Simulation summary

When KTlCr2Se4 (P2/m) is calculated with r2SCAN fit to orders, the magnon bandwidth from energy mapping is 83 meV and the Weiss constant from a fit to ordered spin states is 319 K. When Sr(OH)2·2H2O (Cm) is calculated with r2SCAN+rVV10, the formation energy is -1.4 eV/atom. When Na2Mn2As2O7(AsO4) (C2) is calculated with r2SCAN+U, the atomic volume is 14 Å³/atom. In experiments on Ni2MnSb (Fm-3m), the volume is 13.50 Å³/atom (diffraction). When Heusler Ni2MnSb (Fm-3m) is calculated with r2SCAN+rVV10, the atomic volume is 14 Å³/atom. We ran PBE on Mn3N2 (P6_3/mmc) and found that its total magnetic moment per atom is 0.0 μB/atom. We ran r2SCAN on Ag3ReO5 (R-3) and found that its total magnetic moment per atom is 0.0 μB/atom. When VTcF6 (R-3) is calculated with r2SCANh, the total magnetic moment per atom is 0.0 μB/atom. We ran r2SCAN on EuCr2Si2 (I4/mmm) and found that its formation energy is -0.4 eV/atom. We ran r2SCAN+U on Fe4O5 (Cmcm) and found that its formation energy is -1.5 eV/atom. When Cs2RbHgF5 (Ima2) is calculated with r2SCAN, the total magnetic moment per atom is 0.0 μB/atom. We ran PBE on U2RhC2 (I4/mmm) and found that its density is 13.36 g cm⁻³, its ΔE vs. competing phases is -34 meV per atom, its atomization energy per atom is 7.11 eV/atom and its D(EF) is 1.66 per eV per atom. We ran r2SCAN+U on LiV2F6 (P-31c) and found that its maximum on-site magnetic moment is 2.20 Bohr magnetons and its saturation magnetisation μ_0M_s is 0.59 T. We ran r2SCAN+U on AgNiF3 (Pnma) and found that its formation energy is -1.9 eV/atom. When Cs6AuO2Br (P-6m2) is calculated with r2SCAN, the atomic volume is 38 Å³/atom. When K2CuMnF6 (Cmc2_1) is calculated with r2SCAN+U, the atomic volume is 14 Å³/atom. When Mn4Ni2RuPd (I4/mmm) is calculated with r2SCAN, the formation energy is -0.2 eV/atom. We ran r2SCAN on LiMn2AsO6 (R3) and found that its density is 4.88 g cm⁻³, its ΔE vs. competing phases is 27 meV per atom and its atomization energy per atom is 4.68 eV/atom. When SiPH6I (Pmn21) is calculated with r2SCAN+D4, the atomic volume is 18 Å³/atom. We ran r2SCAN+rVV10 on Rb2Cr3Mo3S6 (P-6) and found that its formation energy is -0.9 eV/atom. When LiCo2(PO4)2 (C2) is calculated with r2SCAN+U, the atomic volume is 13 Å³/atom. We ran PBEsol+DMFT at 600 K on Li3Sr3Ni4N4 (Immm) and found that its share of the density of states projected onto magnetic ions at the poorer gap edge in dynamical mean-field theory (0 if there is no gap or a wide band sets it) is 0.0 %. We ran r2SCAN on CrO(OH)2 (P1) and found that its maximum on-site magnetic moment is 1.75 Bohr magnetons, its saturation magnetisation μ_0M_s is 0.49 T and its magnetic energy difference ΔE = E_other − EFM (lowest-energy other order) is 5 meV per magnetic atom. Experiment gives BaMg(CO3)2 (R32) a volume of 12.19 Å³/atom (diffraction). When BaMg(CO3)2 (P21/m) is calculated with r2SCAN, the atomic volume is 12 Å³/atom. Experimentally, AgF2 (alpha-AgF2, Pbca) has a band gap of 2.2 eV (ceramic, spectroscopic ellipsometry). When AgF2 (Pna21) is calculated with r2SCAN, the calculated minimum direct energy gap is 0.82 eV.